Calculated properties

Formula & Symmetry & System & Method & Remark & Calculated E_gap [eV] & experimental value \\
\hline
(110) LiAgF2 surface & I-42d & 7.3 Å thin film & GGA-PBE & - & 2.11 & - \\
InGaAl4P4As2 & C2 & - & GW (G₀W₀@PBE) & - & 1.98 & - \\
(100) antiferrodistortive SrTiO3 surface & - & 11.1 Å thin film & HSE & - & 4.01 & bulk SrTiO3 (perovskite, I4/mcm): band gap 3.22 eV (single crystal, 8 K, photoluminescence) \\
(110) chalcopyrite BeSnAs2 surface & - & 11.9 Å thin film & RPBE & - & 0.42 & - \\
In3SbAs2 & Cmc2_1 & - & r²SCAN & doubtful: so small a gap may close between the k-points & 0.09 & - \\
(110) IrRhZnGe surface & F-43m & 8.6 Å thin film & PW91 & - & 0.00 & - \\
GeF2 & P4_12_12 & - & GGA-PBEsol & - & 3.87 & - \\
(100) ZrSiO4 surface & I-4m2 & 5.6 Å thin film & HSE06@PBE & - & 5.04 & bulk ZrSiO4 (I41/amd): band gap 7.1 eV (estimate from synchrotron-excited luminescence spectra) \\